Calculated properties

PBE+D3 run on rhombohedral Al4C3, +1.6% biaxial strain in (0001), no Poisson relaxation finished: calculated band gap = 1.43 eV; vs expt.: unstrained Al4C3 (R-3m): band gap = 3.0 eV (approximate value)
HSE06@PBE run on HfPtS4 (P2/m), +3% uniaxial strain along [100] finished: calculated band gap = 1.34 eV
WC run on BaCd2P2 (P-3m1, No. 164) finished: calculated band gap = 0.62 eV; vs expt.: band gap = 1.46 eV (powder, photoluminescence)
HSE06@PBE run on MgZn3S4 (P3m1), -3.6% uniaxial strain along [0001] finished: calculated band gap = 3.54 eV; vs expt.: Zn0.75Mg0.25S (alloy, P63mc): band gap = 3.95 eV (film, 300 K, optical transmission)